First-principles data

Y3Ga2N5 (C2/m) by GGA-PBEsol -> volume per atom 12.9 Å^3/atom
Li₂O (Pn-3m) by RPBE -> volume per atom 13.1 Å^3/atom; vs lab value: Li2O (Fm-3m): volume = 8.19 Å³/atom (diffraction)
CoNiGeSi (Pmc2₁), biaxial ε_∥ = -0.75%, (100) plane by GGA-PBE -> volume per atom 12.7 Å^3/atom
B20 NiSi by WC -> volume per atom 11.2 Å^3/atom; vs lab value: NiSi (Pnma): volume = 12.09 Å³/atom (diffraction)
ZnHgSeTe (R3m) by LAK -> volume per atom 30.8 Å^3/atom
CrN (I4/mmm) by GGA-PBE -> volume per atom 8.8 Å^3/atom; vs lab value: CrN (Fm-3m): volume = 8.92 Å³/atom (diffraction)
Ba₂Sn₂O₅S (Pmmm) by MACE-MPA-0 (machine-learned potential) -> volume per atom 16.7 Å^3/atom
WMoS₂Te₂ (P-6m2), -4.5% [1-100] uniaxial strain by DFT-LDA -> volume per atom 19.6 Å^3/atom
PtZnAl4 (I422), -1.6% uniaxial strain along [001] by DFT-LDA -> volume per atom 15.4 Å^3/atom
PtLiSi (F-43m), +3% biaxial strain in the (001) plane by DFT-LDA -> volume per atom 15.2 Å^3/atom
Zr₂TiVSi₄ (Pmmm), under 2.5 GPa pressure by PET-MAD-S 1.6 (machine-learned potential) (remark: doubtful: the cells may differ in a second way, such as a distortion that only some of them made, so their differences needn't come from the stated change) -> volume per atom 15.8 Å^3/atom
Zn3Bi2 (Pn-3m) by GGA-PBEsol -> volume per atom 26.9 Å^3/atom